First-principles data

Task: estimate the r2SCAN meta-GGA result for Mg<sub>3</sub>S<sub>2</sub>Te (space group P3m1).
Answer: a-axis lattice constant 4.181 Å and c 10.32 Å

Task: estimate the GGA-PBEsol result for a substitutional tungsten impurity at the titanium site (W<sub>Ti</sub>) in CCrNTi (space group R3m) (biaxial ε<sub>∥</sub> = +2% on (0001), 25% W) (remark: not the ground state).
Answer: a-axis lattice constant 3.019 Å, c 14.08 Å, mean distance between the dopant and its 6 nearest neighbours 2.126 Å and volumetric strain based on volume per atom 0.682 %

Q: What does GGA-PBE give for Ge<sub>2</sub>Mo<sub>3</sub>Si<sub>4</sub> (space group C2/m)?
A: The a-axis lattice constant is 12.63 Å, the lattice constant b is 3.258 Å, the c is 7.999 Å, the mass per unit volume is 7.109 g/cm3, the average nearest-neighbor distance is 2.608 Å and the interaxial angle β in the conventional cell is 129.3 degrees.

Task: estimate the GGA-PBE result for LaSb<sub>2</sub> (space group Cmce).
Answer: a-axis lattice constant 6.404 Å, lattice constant b 6.272 Å, c 18.55 Å, mass per unit volume 6.817 g/cm3, average nearest-neighbor distance 3.073 Å and smallest interatomic separation 2.858 Å
Experiment gives it a = 4.42, c = 18.56 Å (diffraction, on the paper's own axes).

Q: What does GGA-PBE give for LaOSbZn (space group P4/nmm)?
A: The a-axis lattice constant is 4.248 Å and the c is 9.639 Å.
As measured, it has a = 4.227, c = 9.538 Å (ZrCuSiAs type, tetragonal, 300 K, X-ray diffraction).

Q: What does GGA-PBE give for MoSi2-type CuHf<sub>2</sub>?
A: The a-axis lattice constant is 3.177 Å, the c is 11.18 Å, the mass per unit volume is 12.38 g/cm3, the average nearest-neighbor distance is 2.848 Å and the smallest interatomic separation is 2.848 Å.
Measurements on CuHf2 (I4/mmm) find a = 3.164, c = 11.153 Å (C11b).

Task: estimate the GGA-PBEsol result for a substitutional fluorine impurity at the oxygen site (F<sub>O</sub>) in tetragonal O<sub>2</sub>Zr (on 1 of 16 sublattice sites).
Answer: a-axis lattice constant 3.602 Å, c 5.137 Å, mean distance between the dopant and its 2 nearest neighbours 2.163 Å and volumetric strain based on volume per atom 0.443 %

Q: What does GGA-PBE give for As substituting for S in LaCuOS (space group P4/nmm) (25% As)?
A: The a-axis lattice constant is 4.015 Å, the c is 8.673 Å, the mean distance between the dopant and its 4 nearest neighbours is 2.450 Å and the volumetric strain based on volume per atom is 2.347 %.

Task: estimate the GGA-PBE result for Ga<sub>2</sub>Zr (space group Cmmm).
Answer: a-axis lattice constant 4.015 Å, lattice constant b 12.98 Å, c 4.147 Å, mass per unit volume 7.088 g/cm3, average nearest-neighbor distance 2.788 Å and smallest interatomic separation 2.750 Å
Experimentally, it has a = 3.994, b = 12.894, c = 4.123 Å (diffraction, on the paper's own axes).

Task: estimate the PBE+D3(BJ) result for S<sub>3</sub>SeSnTi (space group P3m1).
Answer: a-axis lattice constant 3.578 Å and c 11.55 Å

Task: estimate the GGA-PBE result for ClIPb (space group Pnma).
Answer: a-axis lattice constant 8.697 Å, lattice constant b 4.408 Å and c 11.27 Å

Task: estimate the GGA-PBEsol result for InGaAlAs3 (space group P3m1).
Answer: a-axis lattice constant 4.114 Å and c 10.08 Å

Task: estimate the r2SCAN meta-GGA result for A-type O<sub>3</sub>Y<sub>2</sub> (space group P-3m1).
Answer: a-axis lattice constant 3.656 Å, c 5.846 Å, mass per unit volume 5.542 g/cm3, average nearest-neighbor distance 2.270 Å and mean Y–neighbor distance (7 nearest neighbors) 2.373 Å
Experimentally, O3Y2 (cubic, Ia-3) has a density of 5.03 g/cm³ (theoretical density).

Task: estimate the GGA-PBEsol result for a substitutional oxygen impurity at the fluorine site (O<sub>F</sub>) in F<sub>6</sub>NiRb<sub>2</sub> (space group Fm-3m) (dopant: O, 4.17%).
Answer: a-axis lattice constant 8.421 Å, mean separation between the doped site and its nearest neighbour (NN) 1.726 Å and volumetric strain based on volume per atom 0.355 %

Q: What does GGA-PBEsol give for Cu substituting for Mg in MgZn2O3 (space group I-4m2) (1 in 5)?
A: The a-axis lattice constant is 3.253 Å, the c is 13.39 Å, the mean distance between the dopant and its 4 nearest neighbours is 1.979 Å and the volumetric strain based on volume per atom is -0.316 %.

Q: What does GGA-PBE give for a substitutional aluminum impurity at the germanium site (Al<sub>Ge</sub>) (site 2 of 2) in GeSi<sub>5</sub> (space group P3m1) (on 1 of 6 sublattice sites)?
A: The a-axis lattice constant is 3.876 Å, the c is 19.34 Å, the mean distance between the dopant and its 4 nearest neighbours is 2.434 Å and the volumetric strain based on volume per atom is 0.350 %.

Q: What does PBE+D3(BJ) give for Bi<sub>5</sub>SbSeTe<sub>5</sub> (space group P3m1)?
A: The a-axis lattice constant is 4.362 Å and the c is 23.47 Å.

Task: estimate the GGA-PBE result for BiNi<sub>2</sub>SbY<sub>2</sub> (space group R3m).
Answer: a-axis lattice constant 4.544 Å, c 22.28 Å, mass per unit volume 7.827 g/cm3, average nearest-neighbor distance 2.745 Å and smallest interatomic separation 2.714 Å

Task: estimate the GGA-PBE result for a substitutional antimony impurity at the silicon site (Sb<sub>Si</sub>) in Ge<sub>4</sub>SiSn (space group P3m1) (on 1 of 4 sublattice sites).
Answer: a-axis lattice constant 4.209 Å, c 10.21 Å, mean distance between the dopant and its 4 nearest neighbours 2.722 Å and volumetric strain based on volume per atom 3.316 %

Q: What does r2SCAN meta-GGA give for CdSe<sub>2</sub>Zn (space group P3m1)?
A: The a-axis lattice constant is 4.155 Å and the c is 13.79 Å.

Task: estimate the r²SCAN+D3(BJ) result for S<sub>3</sub>SeSnW (space group P3m1).
Answer: a-axis lattice constant 3.403 Å and c 12.40 Å

Q: What does GGA-PBE give for TiMoN2 (space group P-6m2)?
A: The a-axis lattice constant is 2.866 Å, the c is 5.578 Å, the mass per unit volume is 7.191 g/cm3, the average nearest-neighbor distance is 2.154 Å and the smallest interatomic separation is 2.144 Å.

Task: estimate the GGA-PBEsol result for Al<sub>2</sub>GaIn<sub>3</sub>N<sub>6</sub> (space group P31m).
Answer: a-axis lattice constant 5.755 Å and c 5.465 Å

Q: What does GGA-PBE give for C substituting for N (next to 3 Ge and 1 Zn) in ZnGeN2 (space group R3m) (1 in 14)?
A: The a-axis lattice constant is 3.212 Å, the c is 16.05 Å, the mean distance between the dopant and its 4 nearest neighbours is 1.990 Å and the volumetric strain based on volume per atom is -0.244 %.

Q: What does GGA-PBEsol give for a substitutional cobalt impurity at the iron site (Co<sub>Fe</sub>) (next to 6 Al, 6 Cu and 2 Fe) in Al<sub>2</sub>Cu<sub>3</sub>Fe<sub>3</sub> (space group R-3m) (dopant: Co, 8.33%)?
A: The a-axis lattice constant is 4.069 Å, the c is 19.72 Å, the mean distance between the dopant and its 14 nearest neighbours is 2.648 Å and the volumetric strain based on volume per atom is -0.327 %.

Task: estimate the GGA-PBEsol result for RbCl (space group Pm-3m).
Answer: a-axis lattice constant 3.888 Å, mass per unit volume 3.417 g/cm3, average nearest-neighbor distance 3.367 Å and mean Rb–neighbor distance (8 nearest neighbors) 3.367 Å
Experimentally, RbCl (NaCl type, Fm-3m) has a density of 2.76 g/cm³.

Task: estimate the GGA-PBE result for a substitutional nitrogen impurity at the oxygen site (N<sub>O</sub>) in α-PbO2-type O<sub>2</sub>Ti (on 1 of 16 sublattice sites).
Answer: a-axis lattice constant 4.592 Å, lattice constant b 5.592 Å, c 4.954 Å, mean distance between the dopant and its 3 nearest neighbours 2.025 Å and volumetric strain based on volume per atom 0.970 %

Task: estimate the r2SCAN meta-GGA result for a substitutional nitrogen impurity at the carbon site (N<sub>C</sub>) (next to 2 Mo and 4 Ti) in CMoTi (space group I-4m2) (dopant: N, 10%).
Answer: a-axis lattice constant 4.257 Å, c 8.532 Å, mean distance between the dopant and its 6 nearest neighbours 2.075 Å and volumetric strain based on volume per atom -0.489 %

Task: estimate the r2SCAN meta-GGA result for C15 HfV2 (space group Fd-3m).
Answer: a-axis lattice constant 7.292 Å
When HfV2 (Fd-3m) is measured, a = 7.387 Å (diffraction).

Task: estimate the GGA-PBEsol result for TaMoN2 (space group P-3m1).
Answer: a-axis lattice constant 2.867 Å and c 5.739 Å

Task: estimate the GGA-PBE result for BrLi (space group I4/mmm) ((001) biaxial strain, ε<sub>∥</sub> = +2%).
Answer: a-axis lattice constant 3.973 Å and c 5.428 Å

Q: What does r²SCAN+D3(BJ) give for HfZrS4 (space group C2/m)?
A: The a-axis lattice constant is 13.30 Å, the lattice constant b is 3.645 Å, the c is 12.62 Å, the mass per unit volume is 4.909 g/cm3, the average nearest-neighbor distance is 2.542 Å and the interaxial angle β in the conventional cell is 118.4 degrees.